GeSnSSe3, two-dimensional structure / DFT (r2SCAN) (remark: doubtful) / conduction band minimum below the vacuum level 5.46 eV
half-Heusler TaFeSb / DFT (PBEsol) (remark: without LO-TO splitting) / top zone-centre optical mode 281 cm^-1
Cs3NbAl2Ge3 [P-62m, no. 189] / DFT (PBE) / density of states within about 0.2 eV of the Fermi energy 0.902 states/eV per atom
γ-CuCl, ε_[001] = +1%, uniaxial / DFT (PBEsol) / lowest zone-center optical phonon frequency (negative if imaginary) 166.7 cm^-1
zincite (ZnO), (0001) plane strained biaxially by +1.5% / PW91 / cell volume per atom 12.4 Å^3/atom [observed: unstrained ZnO (P63mc): volume 11.90 Å³/atom (293 K, diffraction)]
GaTe, two-dimensional structure, -2% in-plane biaxial strain / DFT (PBEsol) / electron effective mass 0.27 m_e
Ti2MnOs [Fm-3m, no. 225], pressurized to 1.5 GPa / SevenNet-0 (machine-learned potential) (remark: without LO-TO splitting) / top zone-centre optical mode 242 cm^-1
face-centered cubic Rh / DFT (PBE) / density of states within about 0.2 eV of the Fermi energy 1.279 states/eV per atom / Fermi-surface average of vF 6.205 10⁵ m/s